DFT results

Compound  Space group  Case  experiment  Theory  Theoretical E_g [eV]
W3ZnBi4O16  No. 37  -  -  HSE06 hybrid DFT  3.31
AlCu3LiSbO6  No. 182  -  -  HSE06 hybrid DFT  2.42
Pd3TaLi3S4  No. 215  -  -  HSE06 with spin-orbit coupling  1.39
Zn6K12OTe11  No. 8  -  -  r2SCAN+rVV10  2.42
In31CuP31I  No. 160  spin-restricted  -  r2SCAN+rVV10  0.66
Al5GaO9  No. 158  -  -  HSE06 hybrid DFT  7.21
TaZnSbO6  No. 102  -  -  HSE06 hybrid DFT  4.37
ytterbium(II) oxide  No. 225  -  YbO (Fm-3m): band gap 0.25 eV (film, optical absorption)  HSE06 hybrid DFT  0.63